β-V₂O(PO₄) in I4₁/amd by r2SCAN+U => bulk modulus 174 GPa
Ra₈Hg₄Sn₃Bi in Pm-3m by r2SCAN => bulk modulus 25 GPa
SrTa₂O₆ in P4/mmm by r2SCAN => bulk modulus 217 GPa
HgCdZn in Fmmm by r2SCAN+rVV10 => bulk modulus 61 GPa
Ba2AgBi in Fm-3m by r2SCAN => bulk modulus 29 GPa
Rh₂MnPb in Fm-3m by r2SCAN => bulk modulus 168 GPa
Pd3SnO8 in P2/m by r2SCAN => bulk modulus 71 GPa
YAlSi₂O₄N₂ in C2/c by r2SCAN => bulk modulus 186 GPa
LaTiSbO₆ in P312 by r2SCAN+U => bulk modulus 145 GPa
D4 AgSbTe₂ by r2SCAN => bulk modulus 52 GPa [expt.: AgSbTe2 (rocksalt (B1), disordered Ag/Sb, Fm-3m): bulk modulus 45 GPa (powder, 300 K, high-pressure X-ray diffraction)]
LiCu₃Bi₈Te₂ in R3m by r2SCAN+rVV10 => bulk modulus 37 GPa
Hf₂TaN₃ in P6₃/mmc by r2SCAN => bulk modulus 305 GPa